formula & space group & functional & bulk modulus K [GPa] & measured \\
\hline
Gd$_{2}$CuO$_{4}$ & I4/mmm & r2SCAN meta-GGA & 157 & - \\
ZnAlAsS & Pmm2 & r2SCAN meta-GGA & 73 & - \\
Ag$_{5}$Zn$_{8}$ & I$\bar{4}$3m & r2SCAN meta-GGA & 103 & - \\
zircon-type ScVO$_{4}$ & I4$_{1}$/amd & r2SCAN meta-GGA & 165 & bulk modulus 178 GPa (zircon, 300 K, high-pressure powder XRD) \\
BiSb$_{3}$S$_{6}$ & Pmc2$_{1}$ & r2SCAN+rVV10 & 32 & - \\
SrAgBi & P6$_{3}$/mmc & r2SCAN+rVV10 & 44 & - \\
MnIr2Al4 & R-3m & r2SCAN meta-GGA & 168 & - \\
MnNi$_{3}$Ge$_{2}$ & P6$_{3}$/mmc & r2SCAN meta-GGA & 150 & - \\
Mg$_{3}$Ir$_{4}$Sn & Pmmm & r2SCAN meta-GGA & 174 & - \\
Gd$_{2}$HgS$_{4}$ & Fd$\bar{3}$m & r2SCAN meta-GGA & 64 & - \\
Cs$_{3}$Au$_{2}$ & Pnma & r2SCAN meta-GGA & 9 & - \\
MgCdS$_{2}$ & Pmc2$_{1}$ & r2SCAN+rVV10 & 62 & - \\
GeNb$_{2}$Te$_{4}$ & P2$_{1}$/c & r2SCAN+rVV10 & 39 & - \\
PdTl$_{2}$As & R3m & r2SCAN meta-GGA & 34 & - \\
S$_{8}$O & Pca2$_{1}$ & r2SCAN+D4 & 10 & - \\
BiGa2Se4 & P4/nnc & r2SCAN+rVV10 & 26 & - \\